| Formula | Symmetry | System | Theory | Atomic volume [Å³ per atom] | experiment |
|---|---|---|---|---|---|
| B2 AuLi | - | - | PET-OMat-S (machine-learned potential) | 15 | - |
| Si5C4Ge | I-4m2 | +1% uniaxial strain along [001] | PBEsol | 12 | - |
| SnSbBr | P3m1 | - | r2SCAN+rVV10 | 32 | - |
| HfZrSe4 | R-3m | - | r2SCAN+rVV10 | 22 | - |
| Ba3 Mg1 Nb2 O9 | P-3m1, No. 164 | uniaxial [0001] strain of -1.2% | r²SCAN | 14 | unstrained Ba3 Mg1 Nb2 O9 (P-3m1): volume = 13.65 Å³/atom (diffraction) |
| Al1 Ga2 N3 | I-4m2, No. 119 | - | MACE-MPA-0+D3(BJ) (machine-learned potential) | 11 | - |
| As1 F2 K1 Sn2 | P-6m2, No. 187 | at 2 GPa | PBEsol | 21 | - |
| Ba | Fm-3m, No. 225 | - | r²SCAN | 68 | Ba (Im-3m): volume = 63.44 Å³/atom (300 K, diffraction) |